According to DFT (r2SCAN), HoNiBi2 [P4/nmm] has a mean atomic volume of 23.7 Å3/atom.
According to r2SCAN+rVV10, MgZnTe2 [I-42d] has a mean atomic volume of 30.9 Å3/atom.
At the DFT (r2SCAN) level, PrRh3Ge7 [R-3c] shows a mean atomic volume of 17.1 Å3/atom.
According to r2SCAN+rVV10, potassium trichloride [Pa-3] has a mean atomic volume of 28.1 Å3/atom.
Experimentally, DyCo3B2 (P6/mmm) has a volume of 11.02 Å³/atom (diffraction). At the DFT (r2SCAN) level, DyCo3B2 [P6/mmm] shows a mean atomic volume of 10.7 Å3/atom.
According to DFT (r2SCAN), Ti4Nb3Al9 [P4/mmm] has a mean atomic volume of 16.2 Å3/atom.
According to r2SCAN+D4, Mo2O5Cl2 [C2/m] has a mean atomic volume of 18.1 Å3/atom.
According to DFT (r2SCAN), Mg3AlP3 [R3m] has a mean atomic volume of 21.6 Å3/atom.
According to DFT (r2SCAN), Cs3NaMo2O8 [P-3m1] has a mean atomic volume of 20.5 Å3/atom.
In experiments on CaO (Fm-3m), the volume is 13.92 Å³/atom (298 K, diffraction). According to DFT (r2SCAN), lime (calcium oxide) has a mean atomic volume of 13.8 Å3/atom.
According to DFT (r2SCAN), Hf2Al5 [Cmcm] has a mean atomic volume of 17.1 Å3/atom.
According to DFT (r2SCAN), LaPt3S4 [Pm-3n] has a mean atomic volume of 19.1 Å3/atom.
At the DFT (r2SCAN) level, PbTiO4 [P21212] shows a mean atomic volume of 11.9 Å3/atom.
According to DFT (r2SCAN), Ca3YNi6 [Amm2] has a mean atomic volume of 18.9 Å3/atom.
According to DFT-PBE, CeTc2 [Fd-3m] has a mean atomic volume of 18.7 Å3/atom.
According to DFT (LDA), V2Mo5S13 [R3] has a mean atomic volume of 16.4 Å3/atom.